| Compound | Symmetry | Case | Theory | Remark | Result | measured |
|---|---|---|---|---|---|---|
| SnPbSeTe | P2/m | S at the Te position (next to 2 Pb and 4 Sn), S doping level: 12.5% | r2SCAN | - | cell parameter a 7.658 Å; b-axis length 4.409 Å; c lattice constant 7.660 Å; avg. dopant–NN distance (6 neighbors) 3.052 Å; relative change in volume per atom -1.529 % | - |
| Mn3FeAl4 | P4/mmm | Ga substituting for Fe, 1 in 4 | PBEsol | - | cell parameter a 2.757 Å; c lattice constant 13.28 Å; avg. dopant–NN distance (8 neighbors) 2.577 Å; relative change in volume per atom 3.283 % | - |
| FeSr2AsO6 | I4/m | - | PBEsol | not the ground state | cell parameter a 5.424 Å; c lattice constant 7.711 Å | - |
| CoAsTe | P213 | - | HSE06 | - | cell parameter a 5.965 Å; D_calc 8.184 g/cm^3; mean NN distance 2.456 Å; shortest interatomic distance d_min 2.419 Å | - |
| Mg2Cd2SeTe3 | R3m | Sb substituting for Te (site 1 of 3), 1 in 12 | r2SCAN | - | cell parameter a 4.495 Å; c lattice constant 44.65 Å; avg. dopant–NN distance (4 neighbors) 2.784 Å; relative change in volume per atom -0.128 % | - |
| AuPt8 | I4/mmm | - | r2SCAN | - | cell parameter a 8.397 Å; c lattice constant 3.961 Å | - |
| C15 Ir2Pu | - | - | PBEsol | - | cell parameter a 7.478 Å | a = 7.531 Å (cubic Laves phase (MgCu2 type)) |
| UBC | Cmcm | - | r2SCAN | - | cell parameter a 3.619 Å; b-axis length 11.91 Å; c lattice constant 3.291 Å; D_calc 12.21 g/cm^3; mean NN distance 1.828 Å; shortest interatomic distance d_min 1.575 Å | a = 3.593, b = 11.989, c = 3.347 Å (295 K, on the paper's own axes) |
| ordered MoP0.75As1.25 | Cm | Se at the As position (site 3 of 5), 1/15 substitution | r2SCAN | - | cell parameter a 8.877 Å; b-axis length 3.277 Å; c lattice constant 13.37 Å; avg. dopant–NN distance (6 neighbors) 2.609 Å; relative change in volume per atom 0.361 % | - |
| In5ZnCa | P4/mmm | Y at the Ca position, 1/4 substitution | r2SCAN | - | cell parameter a 4.796 Å; c lattice constant 7.519 Å; avg. dopant–NN distance (14 neighbors) 3.377 Å; relative change in volume per atom -0.757 % | - |
| Pt3Fe | P4/mmm | Ta at the Fe position, 1/8 substitution | PBEsol | - | cell parameter a 3.877 Å; c lattice constant 3.849 Å; avg. dopant–NN distance (12 neighbors) 2.742 Å; relative change in volume per atom 1.080 % | - |
| MnGa4 | R-3m | Si substituting for Ga, 1 in 24 | PBEsol | - | cell parameter a 7.814 Å; c lattice constant 4.739 Å; avg. dopant–NN distance (2 neighbors) 2.300 Å; relative change in volume per atom -0.505 % | - |
| K2ThAu2Te4 | C2/m | Bi substituting for Te (next to 2 Au), 1 in 16 | r2SCAN | - | cell parameter a 17.35 Å; b-axis length 4.555 Å; c lattice constant 8.470 Å; avg. dopant–NN distance (2 neighbors) 2.761 Å; relative change in volume per atom -0.268 % | - |
| Rh2O3(II)-type aluminum oxide | - | Ce at the Al position, 1/16 substitution | PBEsol | - | cell parameter a 7.146 Å; b-axis length 4.894 Å; c lattice constant 5.039 Å; avg. dopant–NN distance (6 neighbors) 2.286 Å; relative change in volume per atom 5.233 % | - |
| W3Ta4 | R-3m | Sc at the Ta position (next to 5 Ta and 3 W), 1/16 substitution | r2SCAN | - | cell parameter a 4.581 Å; c lattice constant 19.65 Å; avg. dopant–NN distance (8 neighbors) 2.832 Å; relative change in volume per atom 0.542 % | - |
| ordered K0.2Na0.8I | Immm | - | HSE06 | - | cell parameter a 4.653 Å; b-axis length 6.692 Å; c lattice constant 23.44 Å | - |
| Fr2AgAsBr6 | Fm-3m | - | r2SCAN | - | cell parameter a 11.03 Å | - |
| Mg4Ca3Ge4 | C2/m | Sb at the Ge position (6-fold site), 1/12 substitution | r2SCAN | - | cell parameter a 8.675 Å; b-axis length 14.98 Å; c lattice constant 4.503 Å; avg. dopant–NN distance (6 neighbors) 2.927 Å; relative change in volume per atom 1.737 % | - |
| ζ-niobium(V) oxide | - | Pt at the Nb position, 1/8 substitution | HSE06 | - | cell parameter a 12.73 Å; b-axis length 4.894 Å; c lattice constant 5.529 Å; avg. dopant–NN distance (6 neighbors) 1.977 Å; relative change in volume per atom -0.833 % | - |
| Ga2Zn4Ba3 | C2/m | Cd at the Zn position (next to 2 Ga and 1 Zn), 1/12 substitution | PBEsol | - | cell parameter a 11.90 Å; b-axis length 4.628 Å; c lattice constant 9.158 Å; avg. dopant–NN distance (3 neighbors) 2.786 Å; relative change in volume per atom 0.602 % | - |
| γ-titanium aluminide | P4/mmm | Co at the Al position, 1/16 substitution | r2SCAN | - | cell parameter a 2.803 Å; avg. dopant–NN distance (12 neighbors) 2.761 Å | - |
| Zr4S2Se5Te | P3m1 | - | r²SCAN+D3(BJ) | - | cell parameter a 3.777 Å; c lattice constant 24.71 Å | - |
| In3Pd2 | P-3m1 | Cd at the In position (6-fold site), 1/18 substitution | r2SCAN | - | cell parameter a 4.562 Å; c lattice constant 5.539 Å; avg. dopant–NN distance (6 neighbors) 2.788 Å; relative change in volume per atom -0.014 % | - |
| CoIr2Ru3 | P-3m1 | Pt at the Ir position, Pt doping level: 25% | PBEsol | - | cell parameter a 2.664 Å; c lattice constant 12.93 Å; avg. dopant–NN distance (12 neighbors) 2.710 Å; relative change in volume per atom 0.550 % | - |
| OsLi4H6 | R-3c | Ru at the Os position, 1/4 substitution | r2SCAN | - | cell parameter a 8.173 Å; c lattice constant 10.03 Å; avg. dopant–NN distance (6 neighbors) 1.710 Å; relative change in volume per atom -1.184 % | - |
| fcc elemental silver | - | Pt at a substitutional site, Pt doping level: 12.5% | r2SCAN | - | cell parameter a 4.076 Å; avg. dopant–NN distance (12 neighbors) 2.882 Å; relative change in volume per atom -2.135 % | - |
| AlAgPdPt | P4mm | - | r2SCAN | - | cell parameter a 2.893 Å; c lattice constant 7.234 Å | - |
| B1 indium(III) nitride | - | F at the N position, 1/16 substitution | r2SCAN | - | cell parameter a 4.712 Å; avg. dopant–NN distance (6 neighbors) 2.469 Å; relative change in volume per atom 3.267 % | - |
| PtRhMo2 | P4/mmm | - | r2SCAN | - | cell parameter a 3.835 Å; c lattice constant 4.026 Å | - |
| InCu2 | Fd-3m | Ga at the In position, 1/8 substitution | r2SCAN | - | cell parameter a 7.026 Å; avg. dopant–NN distance (16 neighbors) 2.920 Å; relative change in volume per atom -1.281 % | - |
| VZrO4F | C2/m | - | HSE06 | - | cell parameter a 9.004 Å; b-axis length 6.769 Å; c lattice constant 6.497 Å; D_calc 3.985 g/cm^3; mean NN distance 1.800 Å; conventional unit cell angle β 108.6 deg | - |
| GaFeMn2 | - | (110)-oriented slab, with a thickness of about 8 Å | PBEsol | doubtful | cell parameter a 4.009 Å; b-axis length 5.670 Å; mean NN distance 2.378 Å; distance between the outermost atomic planes 6.782 Å | - |